Crystal; Space group; Functional; Result; experimental value
B1 lanthanum monoselenide; -; r²SCAN; magnetic moment 0.00 μB per atom; -
SnNb2O6 (tin niobate); C2/c; r²SCAN+rVV10; "shear modulus G 61 GPa; E-modulus 156 GPa"; -
RbBF4 (rubidium tetrafluoroborate); Pnma; r²SCAN+rVV10; volume per atom 14.5 A^3/atom; volume 15.61 Å³/atom (diffraction)
VTcCl6; P1; r²SCAN+rVV10; "density 3.40 g/cm^3; E_compound − E_competing phases -39 meV atom⁻¹; cohesive energy 3.81 eV/atom"; -